Simulation summary

At the SevenNet-0 (machine-learned potential) level, SnSi3 [Cm] (+1.5% biaxial strain in the (001) plane) shows a strain energy of 3.579 meV atom⁻¹ and an average in-plane stress (tensile positive) of 1.608 GPa.
At the GW (G0W0@r²SCAN) level, Ca3Sn2PbS6 [C2/m] (remark: doubtful: the gap is so narrow that the bands may be crossed or inverted) shows a calculated bandgap energy of 0.14 eV.
At the PBEsol level, cubic intermetallic HfTiMoPd [F-43m] shows a ΔE_f of -0.39 eV/atom.
At the r2SCAN level, cubic intermetallic Cu3Pt [Pm-3m] shows an electron-phonon coupling constant λ of 0.128 and a mean free path of electrons at 300 K of 30.15 nm.
Experiment gives Sn2S3 (orthorhombic, Pnma) a formation enthalpy of -263.6 kJ/mol (298 K). At the LDA level, Sn2S3 [R-3m] shows a ΔE_f of -0.48 eV/atom.
Experiment gives NaS (R-3m) a volume of 26.23 Å³/atom (diffraction). At the PBEsol level, rhombohedral sodium sulfide (NaS) [R3m] shows a volume per atom of 22.4 Å³/atom.
At the GW (G0W0@HSE06) level, hexagonal sodium niobium sulfide (NaNbS2) [P-6m2] shows a calculated minimum direct energy gap of 2.039 eV.
At the PBEsol level, monoclinic barium strontium magnesium antimonide (BaSr3Mg2Sb4) [Cm] shows a ΔE_f of -0.93 eV/atom.
At the r²SCAN+rVV10 level, orthorhombic strontium magnesium bismuth antimonide (SrMg2BiSb) [Cmcm] (remark: doubtful) shows a harmonic mean of the directional hole effective masses of 0.304 m0.
At the PET-OMat-S (machine-learned potential) level, rhombohedral intermetallic Pt3Sn2Pb [R32] shows a B_0 of 104 GPa.
At the r2SCAN level, Ra2ZrTiO6 [Fm-3m] (remark: doubtful) shows a harmonic mean of the directional hole effective masses of 1.351 m0.
At the WC level, rhombohedral sodium iron sulfide (NaFeS3) [R-3] (+2% biaxial strain in the (0001) plane) shows a softest optical mode frequency at q = 0 (negative if unstable) of 59.33 cm⁻¹.
At the LDA level, hexagonal palladium boride (PdB3) [P-6m2] shows an average DOS within approximately ±0.2 eV of the Fermi level of 0.305 states/eV per atom and a Fermi velocity averaged over the Fermi surface of 5.547 10⁵ m/s.
According to PET-OMAD-S (machine-learned potential), Al5As2Sb3 [R3m] has a B_0 of 56 GPa.
At the PBEsol level, NaLuPo2 [R-3m] shows a harmonic mean of the directional hole effective masses of 0.170 m0, a Hill shear modulus of 17.89 GPa, a modulus of elasticity (Hill average) of 44.66 GPa, a C11 of 62.10 GPa and a C12 of 16.93 GPa.
According to HSE12s, BaZn2Ge2 [Fmmm] has a calculated bandgap energy of 0.00 eV.